Benchmark for EuRh2Si2 (I4/mmm)

Net moment: calculated: GGA-PBE 1.372 μB/atom; r²SCAN 0 μB/atom | expt.: 1.4 μB (saturation moment per atom, tetragonal, single crystal, in a saturating field, SQUID magnetisation)